Simulation summary

[r2SCAN+U] rhombohedral PuCm6O12 (space group R-3): local magnetic moment on Pu = 2.94 μ_B, Cm local moment m_Cm = 6.24 μ_B
[r2SCAN+rVV10] tetragonal La8GaBi5 (space group I-4): local magnetic moment on Ga = -0.07 μ_B
[DFT (r2SCAN)] VMnGa (space group I4mm): local magnetic moment on V = -1.97 μ_B, local magnetic moment on Mn = 3.32 μ_B, local magnetic moment on Ga = -0.03 μ_B
[DFT (r2SCAN)] monoclinic EuAsO3 (space group P21/m): local magnetic moment on Eu = 6.22 μ_B
[DFT (r2SCAN)] Nb4FeP (space group P4/mcc): local magnetic moment on Nb = -0.08 μ_B, local magnetic moment on Fe = 1.83 μ_B
[DFT (r2SCAN)] K3Am(PO4)2 (space group P21/m): local magnetic moment on Am = 5.44 μ_B
[DFT (r2SCAN)] monoclinic VNi6Pt2 (space group C2/m): local magnetic moment on V = -0.47 μ_B, local magnetic moment on Pt = 0.15 μ_B
[r2SCAN+U] rhombohedral Sr2CrOsO6 (space group R-3): local magnetic moment on Cr = 2.28 μ_B, local magnetic moment on Os = -1.28 μ_B, local magnetic moment on O = -0.11 μ_B [lab value: ordered moment = 2.03 μB (for Cr, 2 K, neutron powder diffraction), ordered moment = 0.73 μB (for Os, 2 K, neutron powder diffraction)]
[DFT (r2SCAN)] rhombohedral La2YCo9 (space group R-3m): local magnetic moment on La = -0.32 μ_B, local magnetic moment on Y = -0.28 μ_B
[DFT (r2SCAN)] cubic Nb6VSn (space group Pm-3): local magnetic moment on Nb = -0.06 μ_B, local magnetic moment on V = 1.22 μ_B
[DFT (r2SCAN)] tetragonal LaMnPdGe2 (space group I-4m2): local magnetic moment on La = 0.04 μ_B, local magnetic moment on Mn = 3.86 μ_B, local magnetic moment on Pd = 0.12 μ_B, local magnetic moment on Ge = -0.05 μ_B
[r2SCAN+rVV10] CsCdPuS3 (space group Cmcm): local magnetic moment on Pu = 4.77 μ_B
[DFT (r2SCAN)] tetragonal Na2ThPuF8 (space group I-4m2): local magnetic moment on Th = 0.10 μ_B, local magnetic moment on Pu = 5.09 μ_B
[r2SCAN+U] monoclinic YbMnSi2O7 (space group C2): local magnetic moment on Yb = 0.94 μ_B, local magnetic moment on Mn = 3.36 μ_B
[DFT (r2SCAN)] cubic Ti2CrCo (space group Fm-3m): local magnetic moment on Ti = -0.56 μ_B, local magnetic moment on Cr = 2.44 μ_B, local magnetic moment on Co = 1.49 μ_B
[r2SCAN+U] Hg3NpSe2Cl6 (space group C2/m): local magnetic moment on Np = 2.87 μ_B
[DFT (r2SCAN)] L21 Ni2MnIn: local magnetic moment on Ni = 0.52 μ_B, local magnetic moment on Mn = 3.85 μ_B [lab value: ordered moment = 0.2 μB (for Ni, 50 K, neutron powder diffraction), ordered moment = 3.7 μB (for Mn, 15 K, XMCD)]
[DFT (r2SCAN)] orthorhombic Ca2Ni9Ga (space group Cmmm): local magnetic moment on Ca = -0.03 μ_B
[r2SCAN+U] trigonal TlU(AsO4)2 (space group P-3m1): local magnetic moment on U = 0.89 μ_B
[DFT (r2SCAN)] cubic TaMnFeIr (space group F-43m): local magnetic moment on Ta = -0.24 μ_B, local magnetic moment on Mn = 3.64 μ_B, local magnetic moment on Fe = 1.64 μ_B, local magnetic moment on Ir = 0.27 μ_B
[DFT (r2SCAN)] orthorhombic La3Co (space group Pnma): local magnetic moment on Co = 0.08 μ_B
[DFT (r2SCAN)] cubic AgTi2S4 (space group Fd-3m): local magnetic moment on Ti = 0.39 μ_B
[DFT (r2SCAN)] orthorhombic SnMoO4 (space group Cmmm): local magnetic moment on Mo = 1.16 μ_B
[DFT (r2SCAN)] Y6Pd2O (space group P21/c): local magnetic moment on Pd = 0.03 μ_B
[DFT (r2SCAN)] rhombohedral Co3NiAs12 (space group R-3): local magnetic moment on Co = 0.13 μ_B, local magnetic moment on Ni = 0.20 μ_B
[DFT (r2SCAN)] orthorhombic Mg3CrH7 (space group Cmcm): local magnetic moment on Cr = 0.70 μ_B
[DFT (r2SCAN)] monoclinic BaSr4Ir (space group C2/m): local magnetic moment on Ba = 0.11 μ_B, local magnetic moment on Ir = 0.12 μ_B
[DFT (r2SCAN)] trigonal Ba3AmTa2O9 (space group P-3m1): local magnetic moment on Am = 5.74 μ_B, local magnetic moment on Ta = 0.08 μ_B
[DFT (r2SCAN)] La2CuMnS5 (space group Cmc21): local magnetic moment on Cu = -0.16 μ_B, local magnetic moment on Mn = 3.92 μ_B
[r2SCAN+U] orthorhombic TiNbO4 (space group Cmmm): local magnetic moment on Ti = 0.46 μ_B, local magnetic moment on Nb = 0.21 μ_B
[r2SCAN+rVV10] hexagonal Y6RhBi2 (space group P-62m): local magnetic moment on Rh = 0.16 μ_B, local magnetic moment on Bi = -0.03 μ_B
[DFT (r2SCAN)] LuFeC2 (space group Amm2): local magnetic moment on Fe = 1.68 μ_B